BeHg₄S₅ (P3m1) | hybrid DFT (HSE06) | calculated lowest direct band-gap energy E_dir 0.665 eV
SrSnSb2O8 (C2/m) | DFT (PBEsol) | electron band mass 0.32 m_e
HgGa2S2Se2 (P1) | rSCAN | electron band mass 0.17 m_e
NaBaLaBr₆ (P3), -1% biaxial strain parallel to (0001) | DFT (PBEsol) | strain energy Es 0.753 meV atom⁻¹ | average in-plane stress (σxx + σyy)/2 (tensile > 0) -0.395 GPa
Fe₁₀AlGa₅ (Immm) | DFT (r2SCAN) (remark: doubtful: it relaxed to a cell whose proportions differ from the given one's by over 8%) | E_f -0.12 eV atom⁻¹
Sn₃Zn₂Te₅ (R3̄m), at a pressure of 6 GPa | DFT (PBEsol) | cell volume per atom 25.0 A^3/atom
Ca₂CuF₈ (C2/m) | SevenNet-l3i5 (machine-learned potential) | cell volume per atom 13.6 A^3/atom
Sn₅ZnSe₅Te (Pmm2) | DFT (PBEsol) | cell volume per atom 26.2 A^3/atom
MoNi₅Al₄ (P4/mmm) | MS2 | density of states within about 0.2 eV of the Fermi energy 0.599 states/eV per atom
MoW₂Se₃Te₃ (P3m1) | hybrid DFT (HSE06) | density of states within about 0.2 eV of the Fermi energy 0.218 states/eV per atom
AgCo₄ (I4/m), lattice parameters set to RhCo₄ values | DFT (r2SCAN) | density of states within about 0.2 eV of the Fermi energy 0.762 states/eV per atom | spin polarization P close to the Fermi level -67.89 % | largest local magnetic moment (spin contribution) 1.851 μ_B
AuPd₄In (Cmmm) | DFT (r2SCAN) | theoretical density 12.70 g/cm3 | average distance from each atom to its closest neighbor 2.778 angstrom | unit-cell parameter a 4.173 angstrom | lattice constant b 11.13 angstrom | lattice parameter c 4.153 angstrom | average of the 12 shortest interatomic distances from the Pd site 2.838 angstrom
Zr₃Ga (Pm3̄m) | revTPSS | cell volume per atom 20.0 A^3/atom
Hf2S2SeTe (P21/m) | DFT (PBEsol) | cell volume per atom 25.6 A^3/atom
BeZnTe2 (P-4m2), +1.5% biaxial strain in the (001) plane | PET-OMat-S+D3(BJ) (machine-learned potential) | cell volume per atom 25.2 A^3/atom
hafnium diantimonide (Pnma) | OFR2 | cell volume per atom 23.3 A^3/atom; vs lab value: HfSb2 (Pnnm): volume 24.00 Å³/atom (diffraction)
Ta2SC (P63/mmc) | DFT-LDA (remark: doubtful: it includes the strain energy of another functional's geometry) | E_f -0.91 eV atom⁻¹
Y₃VCo₈ (R3m) | DFT (PBEsol) (remark: doubtful) | cell volume per atom 13.8 A^3/atom
Ca₂Ag₂CuNi₇ (Pm) | r2SCAN+rVV10 | density of states within about 0.4 eV of the Fermi energy 0.955 states/eV per atom
La2W2C3 (C2/m) | GAM | density of states within about 0.2 eV of the Fermi energy 0.482 states/eV per atom
TiMo₃S₂Se₄Te₂ (P3m1) | rev-vdW-DF2 | E_f -0.69 eV atom⁻¹
Ti₅Co₆Ni (Immm), at a pressure of 3 GPa | DFT-LDA | density of states within about 0.4 eV of the Fermi energy 0.808 states/eV per atom
Al6N5As (R3), +0.5% biaxial strain in the (0001) plane | rSCAN | directional harmonic mean hole mass ⟨1/mh*⟩⁻¹ 0.841 m_e
BaSrSbI (R3m) | TASK | calculated bandgap 2.30 eV